## 4H-cadmium diiodide, sheet, 3-layer
r2SCAN+D3(BJ) results
theoretical lowest direct band-gap energy E_dir: 2.921 eV
measured: CdI2 (P63mc): smallest direct gap = 3.8 eV (at an unstated temperature, by optical reflectivity, on a single crystal)

## MoSeTe [P6₃mc]
PET-OMat-S+D3(BJ) (machine-learned potential) results
bulk modulus K: 57 GPa

## GaAl2As3 [P3m1], (11-20) surface, 8.0 Å film
DFT (PBEsol) results
mean nearest-neighbor separation: 2.434 Å
film thickness (nucleus to nucleus): 6.529 Å
shortest nearest-neighbor distance: 2.421 Å

## iron palladium [P6₃/mmc], neutral Pd on the Fe site (Pd(Fe)), 36-atom cell, Fe-rich growth conditions
PET-OMat-S (machine-learned potential) results
formation enthalpy: -0.37 eV